DFT results

We ran r2SCAN-L on tetragonal Mo5NbRh2 (space group P-4m2, no. 115) and found that its mean atomic volume is 15.7 Å³ per atom.

We ran DFT (PBEsol) on trigonal TiSi3C4 (space group P3m1, no. 156) and found that its mean atomic volume is 10.9 Å³ per atom.

We ran r2SCAN+D3(BJ)+SOC on NbAl5 (space group Cm) and found that its mean atomic volume is 15.9 Å³ per atom.

When GeTe (space group P3m1) is calculated with vdW-DF3-opt2, the mean atomic volume is 30.3 Å³ per atom. In experiments on GeTe (Fm-3m), the volume is 27.16 Å³/atom (diffraction).

When AuIn2SnBi (space group P3m1) is calculated with DFT-LDA, the mean atomic volume is 26.2 Å³ per atom.

When cubic Pd7Co (space group Fm-3m, no. 225) is calculated with HSE06 hybrid DFT, the mean atomic volume is 14.8 Å³ per atom.

When tetragonal CsBa2F5 (space group I4/mmm, no. 139) is calculated with PET-MAD-S 1.6 (machine-learned potential), the mean atomic volume is 21.7 Å³ per atom.

We ran PET-MAD-S 1.6+D3(BJ) (machine-learned potential) on hexagonal BaCaSe2 (space group P6_3/mmc, no. 194) and found that its mean atomic volume is 30.3 Å³ per atom.

We ran r2SCAN+D3(BJ) on N (space group P63/mmc) (at 0.5 GPa) (remark: doubtful: two programs disagree under rVV10) and found that its mean atomic volume is 19.4 Å³ per atom.

When cubic SrCuP (space group F-43m, no. 216) is calculated with MACE-MPA-0+D3(BJ) (machine-learned potential), the mean atomic volume is 22.2 Å³ per atom.

We ran DFT (PBEsol) on SrGa2S4 (space group I422) and found that its mean atomic volume is 22.9 Å³ per atom.

We ran optB86b-vdW on cubic IrRhZnGa (space group F-43m, no. 216) (+3% biaxial strain in the (110) plane) and found that its mean atomic volume is 14.1 Å³ per atom.

We ran HSEsol on orthorhombic Ti2MoSi (space group Ama2, no. 40) and found that its mean atomic volume is 14.5 Å³ per atom.

We ran SG4 on tetragonal V3Mo5 (space group P4/mmm, no. 123) (-1.5% biaxial strain in the (001) plane) and found that its mean atomic volume is 14.1 Å³ per atom.

When cotunnite-type CaF2 is calculated with DFT (PBEsol), the mean atomic volume is 12.2 Å³ per atom. In the lab, CaF2 (Fm-3m) shows a volume of 13.59 Å³/atom (diffraction).

When 3R-MoS2 (space group R3m, no. 160) is calculated with DFT-LDA, the mean atomic volume is 16.9 Å³ per atom. Experimentally, MoS2 (R3m) has a volume of 17.61 Å³/atom (diffraction).